compound  space group  case  experiment  theory  near-Fermi-level density of states (DOS, window half-width ≈ 0.2 eV) [states/eV per atom]  ⟨v_F⟩ [10⁵ m/s]  spin polarization near the Fermi level [%]  max. atomic spin moment m_s [Bohr magnetons]
gamma′-Ni3Al  Pm-3m  +1.6% biaxial strain parallel to (001)  unstrained Ni3Al (cubic Cu3Au type (L1_2), Pm-3m): ordered moment = 0.075 μB (for Ni, magnetisation)  WC  1.095  2.141  -17.60  0.144